DFT results

Rb₃K₃Hg₃Te₂Se (Imm2, orthorhombic); r2SCAN+SOC; V/N 36.2 Å³/atom
Li₂Ga₂SeTe₃ (C2, monoclinic); DFT (PBEsol); V/N 27.6 Å³/atom
HfSeTe (P3m1, trigonal), under an applied pressure of 3 GPa; r2SCAN+D3(BJ); V/N 25.7 Å³/atom
Pd5SnSe2 (I4/mmm), +3% biaxial strain in the (001) plane; r2SCAN+D3(BJ); V/N 18.2 Å³/atom
MgCdZnS₃ (magnesium cadmium zinc sulfide) (Cm, monoclinic); SevenNet-l3i5 (machine-learned potential); V/N 23.0 Å³/atom
A15 V3Pt (Pm-3n), +0.75% uniaxial strain along [110]; CHGNet 0.3.0 (machine-learned potential); V/N 14.0 Å³/atom; vs experimental value: unstrained V3Pt (Pm-3n): volume = 13.95 Å³/atom (diffraction)
MgSnS₂ (magnesium tin sulfide) (P3m1, trigonal); r2SCAN meta-GGA; V/N 24.8 Å³/atom
intermetallic CuAl₇ (Pmmm, orthorhombic); PET-OMAD-S (machine-learned potential); V/N 15.4 Å³/atom
CuV₂O₆ (copper vanadium oxide) (P1̄, triclinic), under uniaxial strain of +0.5% in the [001] direction; r2SCAN meta-GGA; V/N 12.3 Å³/atom
B₂PAs (I4̄2d, tetragonal), (100) biaxial strain, ε = +1.6%; DFT (PBEsol); V/N 12.8 Å³/atom
delafossite LaCuO₂, (0001) biaxial strain, ε = +2.4%; PBEsol+U; V/N 18.1 Å³/atom; vs experimental value: unstrained LaCuO2 (R-3m): volume = 18.10 Å³/atom (diffraction)
RhNi2Zn3 (P4/mmm); r2SCAN+rVV10; V/N 12.0 Å³/atom
tungstenite (WS₂) (P6₃/mmc, hexagonal), (0001) biaxial strain, ε = -2%; rev-vdW-DF2; V/N 17.4 Å³/atom; vs experimental value: unstrained WS2 (P63/mmc): volume = 17.68 Å³/atom (diffraction)
Zr₂BiSb (zirconium bismuth antimonide) (R3m, rhombohedral), under uniaxial strain of -1.5% in the [0001] direction; HSE06 hybrid DFT; V/N 25.3 Å³/atom
K₂AuI (potassium gold iodide) (Fm3̄m, cubic); r2SCAN meta-GGA; V/N 35.2 Å³/atom
L12 TaRh₃, under uniaxial strain of -2.4% in the [001] direction; r2SCAN meta-GGA; V/N 14.3 Å³/atom; vs experimental value: unstrained TaRh3 (Pm-3m): volume = 14.38 Å³/atom (diffraction)
AuAlS₂ (gold aluminum sulfide) (P4₂/m, tetragonal); DFT-LDA; V/N 22.2 Å³/atom
CaIr₂B₂ (calcium iridium boride) (Fddd, orthorhombic); HSE12s; V/N 14.5 Å³/atom; vs experimental value: volume = 14.59 Å³/atom (diffraction)
CuAlSTe (Cc, monoclinic), (001) biaxial strain, ε = +1%; PET-OMAD-S+D3(BJ) (machine-learned potential); V/N 21.4 Å³/atom
Hg₄Se₃S (Amm2, orthorhombic), under an applied pressure of 1 GPa; Stillinger-Weber (force field); V/N 28.8 Å³/atom
MnTe (Cmc21); HSE06 hybrid DFT; V/N 32.5 Å³/atom; vs experimental value: MnTe (P63/mmc): volume = 26.62 Å³/atom (diffraction)
MgLa₂TiO₆ (magnesium lanthanum titanium oxide) (R3̄, rhombohedral); r2SCAN+D3(BJ); V/N 12.0 Å³/atom; vs experimental value: MgLa2TiO6 (P21/c): volume = 12.10 Å³/atom (diffraction)
L12 Pt3In (Pm-3m); SevenNet-l3i5 (machine-learned potential); V/N 16.7 Å³/atom; vs experimental value: volume = 15.86 Å³/atom (diffraction)
ScInGaN₃ (scandium indium gallium nitride) (P3m1, trigonal), under uniaxial strain of +0.75% in the [0001] direction; MACE-MPA-0 (machine-learned potential); V/N 11.4 Å³/atom